Task: estimate the HSE06 result for monoclinic Mg₇Sc₁₄Ti₂Te₂₈Se₄ (Cm).
Answer: calculated bandgap 1.0 eV

Q: What does r2SCAN+rVV10 give for tetragonal Be₄PTe₂I (I-42m)?
A: The calculated bandgap is 1.9 eV.

Q: What does HSE06 give for tetragonal TaVO₄ (I-4m2)?
A: The calculated bandgap is 1.8 eV.

Q: What does HSE06 give for tetragonal GaAlN₂ (P-4m2)?
A: The calculated bandgap is 3.6 eV.

Task: estimate the r²SCAN result for rhombohedral Sc₂ZrRe₃Os₂ (R-3m).
Answer: calculated bandgap 0.0 eV

Q: What does r²SCAN give for hexagonal Tl₃Zr₆N₄ (P-6m2)?
A: The calculated bandgap is 0.0 eV.

Q: What does r²SCAN give for YF3 (Pm-3m)?
A: The calculated bandgap is 8.0 eV.

In experiments on La2Mo3O12 (C2/c), the band gap is 3.6 eV (crystalline La2Mo3O12 with isolated MoO4 tetrahedra, powder, diffuse reflectance).
Q: What does HSE06 give for monoclinic La₂Mo₃O₁₂ (C2/c)?
A: The calculated bandgap is 5.1 eV.

Q: What does r²SCAN give for hexagonal Ta₃GeC₂ (P6₃/mmc)?
A: The calculated bandgap is 0.0 eV.

Task: estimate the HSE06 result for BiAl(BO3)2 (R-3c).
Answer: calculated bandgap 5.5 eV

Q: What does DD-r2SCANH with spin-orbit coupling give for tetragonal CuAlBPN₄ (I-4)?
A: The calculated bandgap is 4.0 eV.

Q: What does G0W0 with spin-orbit coupling give for orthorhombic MgCdAsCl (I2₁2₁2₁)?
A: The calculated bandgap is 2.3 eV.